formula	symmetry	system	theory	remark	result	experiment
HfSiC2	R3m	Al substituting for Si, 1 in 7	r²SCAN	-	substitution energy 0.72 eV	-
TaNbP2	Pmm2	-	SevenNet-0 (machine-learned potential)	-	volume 16.1 Å³ per atom	-
Sn2GeSi5	Cmm2	-	HSE06@PBE	-	theoretical widest gap near the Fermi level 0.659 eV; theoretical gap between filled and empty levels 0.659 eV	-
MnNb	R-3m	(10-10) surface plane, d_slab = 3.4 Å	MACE-MPA-0 (machine-learned potential)	-	surface energy 1.70 J/m²	-
WRuO4	Cmmm	(100) surface, 10.1 Å film	GGA-PBEsol	-	density of states within about 0.2 eV of the Fermi level 0.613 states/eV per atom	-
Sn2S3Te	R-3m	-	GGA-PBEsol	-	density 5.004 g/cm³; mean distance to the nearest neighbour 2.639 Å; lattice constant a 7.726 Å; lattice constant c 17.76 Å; mean distance from Te to its 3 nearest neighbours 2.895 Å	-
SnGeO4	Cmmm	(100) surface, 12.9 Å film	GGA-PBEsol	-	ionization potential 8.00 eV	-
In2SeS	Pmn21	(100) surface plane, d_slab = 8.2 Å	PBE0@PBE	-	electron affinity 3.90 eV	-
W2TaTi	P-3m1	-	GGA-PBEsol	-	energy of formation -0.04 eV per atom	-
TaNbC2	R-3m	-	GGA-PBEsol	-	lattice constant a 3.142 Å; lattice constant c 15.41 Å; density 11.26 g/cm³; mean distance to the nearest neighbour 2.217 Å; shortest distance between two atoms 2.211 Å	-
TaTiSiGe	Pmmn	-	GGA-PBE	-	lattice constant a 3.617 Å; lattice constant b 4.654 Å; lattice constant c 7.572 Å; density 8.587 g/cm³; mean distance to the nearest neighbour 2.579 Å; shortest distance between two atoms 2.540 Å	-
marcasite-type RuP2	Pnnm	neutral Ru vacancy, 24-atom cell	r²SCAN	-	mean outward shift of the defect site's first shell of neighbours -0.072 Å; largest shift of a host atom 0.206 Å	-
Al4As3PO16	I-4	-	PBE+D3	-	energy of mixing from AlAsO4 and AlPO4 in the I-4 structure 1.590 meV/atom	-
AlIn4P3Sb2	Cm	tin on the antimony site (next to 3 Al and 1 In), 1 in every 6 substituted	PET-OMAD-S (machine-learned potential)	-	substitution energy 1.08 eV	-
Sr-åkermanite (Sr2MgSi2O7)	P-421m	-	LAK	-	volume 13.9 Å³ per atom	volume = 13.81 Å³/atom (293 K, diffraction)
hexagonal WSi2	P6222	neutral W vacancy, 27-atom cell	GGA-PBE	-	mean outward shift of the defect site's first shell of neighbours -0.061 Å; largest shift of a host atom 0.127 Å	-
PbC2O4	P-1	-	LAK	doubtful: it includes the strain energy of another functional's geometry	energy of formation -1.43 eV per atom	formation enthalpy = -851.4 kJ/mol, or -1.261 eV/atom (298 K)
B31 RhGe	-	-	GGA-PBEsol	-	lattice constant a 5.668 Å; lattice constant b 3.239 Å; lattice constant c 6.457 Å; density 9.837 g/cm³; mean distance to the nearest neighbour 2.460 Å; shortest distance between two atoms 2.460 Å	a = 5.7, b = 3.25, c = 6.48 Å (diffraction, on the paper's own axes), density = 9.7 g/cm³ (calculated from X-ray cell)
Ta3B2	P4/mbm	neutral boron vacancy, cell size N_atoms = 30	GGA-PBE	-	largest shift of a host atom 0.105 Å	-
NiCoGeSi	P21	(100) surface plane, d_slab = 13.7 Å	GGA-PBE	-	work function 4.58 eV	-
NaCl-type HfC	-	(001) surface plane, d_slab = 18.4 Å	GGA-PBEsol	-	density of states within about 0.2 eV of the Fermi level 0.117 states/eV per atom	-
Nb3TaN4	P-6m2	(11-20) surface plane, d_slab = 4.5 Å	GGA-PBE	-	work function 4.02 eV	-
Na2AgSn	P63/mmc	(10-10) surface, 8.4 Å film	GGA-PBE	-	mean distance to the nearest neighbour 3.003 Å; distance between the film's outermost nuclei 7.032 Å; shortest distance between two atoms 2.781 Å	-
ZrTaCN	P4/mmm	oxygen on the nitrogen site, 1 in every 8 substituted	GGA-PBEsol	-	substitution energy -1.35 eV	-
GaAl2InAs3Sb	Cm	(010) surface plane, d_slab = 4.2 Å	r²SCAN	-	electron affinity 3.58 eV	-
MoWSe4	Cc	-	PBE+D3(BJ)	-	volume 19.8 Å³ per atom	-
Ga4Te2SeS	Cm	nanosheet, layer count 2	PET-OMat-S+D3(BJ) (machine-learned potential)	-	cleavage energy 0.31 J/m²	-
BiSbS3	R3m	sheet, 2 layers	HSE	-	theoretical band gap 1.07 eV	-
Sn2TiSiO8	P3m1	-	WC	doubtful: it includes the strain energy of another functional's geometry	energy of formation -2.05 eV per atom	-
GaS	-	nanosheet	GGA-PBE	-	electron affinity 3.70 eV	-
SiGeO4	Cmmm	(100) surface plane, d_slab = 6.1 Å	GGA-PBEsol	doubtful: it includes the strain energy of another functional's geometry	surface energy 1.05 J/m²	-
NiCdO2	-	nanosheet	GGA-PBEsol	-	theoretical band gap 0.00 eV	-